Calculated properties

HISS predicts that Cu10PtRh (space group C2/m) has a V/N of 12.4 A^3/atom.

PET-MAD-S 1.6+D3(BJ) (machine-learned potential) predicts that GaTe3Y (space group Cmc21) has a V/N of 33.7 A^3/atom.

r2SCAN-L predicts that AlBN2 (space group P-4m2) has a V/N of 8.1 A^3/atom.

HISS+SOC predicts that ordered RhBiSe0.75S0.25 (space group R3) (+1.6% uniaxial strain parallel to [11-20]) has a V/N of 20.5 A^3/atom.

Measurements on unstrained SnSe2 (P-3m1) find a volume of 25.74 Å³/atom (diffraction). r2SCAN+rVV10 gives 1T-SnSe2 (space group P-3m1) (+4.5% uniaxial strain along [11-20]) a V/N of 26.8 A^3/atom.

In experiments on unstrained TiC (Fm-3m), the volume is 10.13 Å³/atom (diffraction). HSE03 predicts that rock-salt TiC (space group Fm-3m) (-0.75% uniaxial strain along [001]) has a V/N of 9.9 A^3/atom.

mBEEF predicts that Hf3InN (space group Pmmm) has a V/N of 17.5 A^3/atom.

PET-OMat-S (machine-learned potential) predicts that AgC2K (space group P4/mmm) (-1.5% (110) biaxial strain) has a V/N of 24.5 A^3/atom.

rMS-RPBEl gives CMoNNb (space group R3m) (pressurized to 5 GPa) a V/N of 10.6 A^3/atom.

HSEsol predicts that Nb5Ru (space group P4/mmm) has a V/N of 16.7 A^3/atom.

PET-OMAD-S (machine-learned potential) predicts that ordered MgS0.5Te0.5 (space group P3m1) (pressurized to 4 GPa) has a V/N of 25.3 A^3/atom.

As measured, InP (F-43m) has a volume of 25.41 Å³/atom (diffraction). GGA-PBEsol gives ZB indium(III) phosphide a V/N of 25.4 A^3/atom.

optB88-vdW gives AlInS6Zn3 (space group R3) a V/N of 22.1 A^3/atom.

LDA gives ordered Zr0.5Ti0.5SiO4 (space group Immm) a V/N of 9.5 A^3/atom.

HSE06 gives MgZnZr (space group P4/nmm) (+1.2% (001) biaxial strain) a V/N of 20.0 A^3/atom.

r²SCAN predicts that magnesium cyanamide (space group R-3m) has a V/N of 10.9 A^3/atom.

GGA-PBEsol predicts that LiFeI4 (space group I-4) has a V/N of 36.7 A^3/atom.

HSE12s gives Y3PtAl3Sn2 (space group P-62m) a V/N of 21.8 A^3/atom.

As measured, unstrained MnPd (Pm-3m) has a volume of 15.63 Å³/atom (diffraction). HSE06 gives CsCl-type MnPd (+2% (110) biaxial strain) (remark: not the ground state) a V/N of 15.9 A^3/atom.

Measurements on AuTi (Pm-3m) find a volume of 17.23 Å³/atom (diffraction). LDA predicts that B19 AuTi martensite has a V/N of 15.8 A^3/atom.

LDA gives La2NiP2 (space group I4/mmm) (+3% (100) biaxial strain) a V/N of 24.3 A^3/atom.

SCAN+rVV10 gives Br2Cl2CsInRb2 (space group P2/m) a V/N of 38.5 A^3/atom.

rSCAN predicts that AlMg3Ti4 (space group P4/mmm) has a V/N of 17.9 A^3/atom.

r²SCAN predicts that ordered Ta0.5Nb1.5Sn (space group Amm2) has a V/N of 19.1 A^3/atom.

GGA-PBEsol predicts that Cs2KNb2O8Y (space group P3m1) has a V/N of 19.2 A^3/atom.

PET-OMAD-S (machine-learned potential) gives CaRu2Al3 (space group P4/mmm) a V/N of 16.1 A^3/atom.

r²SCAN predicts that AgF6K (space group R-3m) (pressurized to 6 GPa) has a V/N of 12.7 A^3/atom.

r²SCAN gives Pd4Au3Al (space group I4/mmm) a V/N of 15.7 A^3/atom.

PET-MAD-S 1.6 (machine-learned potential) gives SnSrTe2 (space group Cm) a V/N of 35.6 A^3/atom.

rMS-RPBEl gives TaTi3Si4 (space group Pm) a V/N of 14.9 A^3/atom.

LDA gives La2O3Y (space group P-3m1) (-1.2% (0001) biaxial strain) a V/N of 14.9 A^3/atom.

PET-OMAD-S (machine-learned potential) gives CN5Ti4V2 (space group P3m1) a V/N of 9.0 A^3/atom.